DFT results

Crystal	Symmetry	System	Theory	Remark	Average volume per atom [A^3/atom]	measured
AlN (aluminum nitride)	-	[11-20] axis strained uniaxially by +1%	MEAM (force field)	-	10	unstrained AlN (P63mc): volume 10.43 Å³/atom (diffraction)
Cs3NaCl4	Pm-3m	-	DFT-LDA	-	35	-
3R-CaSi2	R-3m	+2.4% uniaxial strain along [1-100]	PET-OMat-S (machine-learned potential)	-	23	unstrained CaSi2 (P-3m1): volume 22.25 Å³/atom (diffraction)
YTiSn	P4/nmm	-	DFT (PBEsol)	-	23	-
HgF2	Fm-3m	-	DFT (PBEsol)	-	14	volume 14.17 Å³/atom (diffraction)
TiNb3	P4/mmm	-	DFT (r2SCAN)	-	18	-
WC-type niobium mononitride	P-6m2	-	DFT (PBEsol)	-	11	volume 10.44 Å³/atom (diffraction)
InGaN2	P-4m2	+1% biaxial strain in the (110) plane	DFT (PBEsol)	-	13	-
K2NiF4-type barium orthostannate	-	-	optB88-vdW	-	17	volume 16.17 Å³/atom (diffraction)
HfSiSe (hafnium silicon selenide)	P4/nmm	-	DFT (PBEsol)	-	18	volume 18.27 Å³/atom (diffraction)
BaCd	Pm-3m	-	DFT (PBEsol)	-	36	-
CdTe (cadmium telluride)	-	-	DFT-LDA	-	33	volume 34.01 Å³/atom (diffraction)
ZrSi2 (zirconium disilicide)	Fddd	-	DFT (PBEsol)	-	16	ZrSi2 (Cmcm): volume 16.71 Å³/atom (diffraction)
YGa2	P6/mmm	at 2 GPa	DFT (PBE)	-	21	YGa2 (P6/mmm) at ambient pressure: volume 21.05 Å³/atom (diffraction)
HfTaC2	P4/mmm	1/1 superlattice	DFT (PBEsol)	-	12	-
CaF2	Fm-3m	at 8 GPa	PET-OMAD-S (machine-learned potential)	-	12	CaF2 (Fm-3m) at ambient pressure: volume 13.59 Å³/atom (diffraction)
rhombohedral BaTiO3	R3m	+1% biaxial strain in the (0001) plane	rigid-ion Morse (force field)	doubtful	13	unstrained BaTiO3 (R3m): volume 12.83 Å³/atom (diffraction)
2H-zinc sulphide	-	biaxially strained by +1% in the (0001) plane	DFT (PBEsol)	-	19	unstrained ZnS (P63mc): volume 19.81 Å³/atom (diffraction)
InAuAgSb	P3m1	-	DFT (PBEsol)	-	22	-
NaCl-type strontium sulphide	-	at a pressure of 4 GPa	DFT (PBE)	-	26	SrS (Fm-3m) at ambient pressure: volume 27.27 Å³/atom (diffraction)
CsCl-type LaZn	-	-	WC	-	25	volume 26.37 Å³/atom (diffraction)
half-Heusler TiPdGe	-	-	DFT-LDA	-	17	TiPdGe (P-62m): volume 15.52 Å³/atom (293 K, diffraction)
clausthalite (lead(II) selenide)	-	biaxially strained by -0.5% in the (111) plane	DFT (PBEsol)	-	28	unstrained PbSe (Fm-3m): volume 28.67 Å³/atom (298 K, diffraction)
Ta2MoN3	P-62m	-	DFT (PBEsol)	-	11	-
2H-SiC	P63mc	+3% biaxial strain in the (0001) plane	PET-MAD-S 1.6 (machine-learned potential)	-	11	unstrained SiC (P63mc): volume 10.34 Å³/atom (diffraction)
SiGe	Pmma	biaxially strained by -1% in the (001) plane	PET-OMat-S (machine-learned potential)	-	22	-
Li2CN2 (lithium carbodiimide)	I4/mmm	at a pressure of 6 GPa	PET-OMat-S (machine-learned potential)	-	11	Li2CN2 (I4/mmm) at ambient pressure: volume 11.78 Å³/atom (diffraction)
Al2SbP	R-3m	-	DFT-LDA	-	19	-
GeSiC2	P-4m2	biaxially strained by -1% in the (100) plane	DFT (PBE)	-	11	-
body-centered cubic lithium metal	-	at a pressure of 3 GPa	DFT (PBEsol)	-	17	Li (Im-3m) at ambient pressure: volume 21.05 Å³/atom (20 K, diffraction)
vacancy-ordered double perovskite rubidium hexachloroplatinate(IV)	Fm-3m	-	DFT (PBEsol)	-	27	volume 26.82 Å³/atom (diffraction)
Zn2SeTe	P-4m2	[001] axis strained uniaxially by +2%	Stillinger-Weber (force field)	-	26	-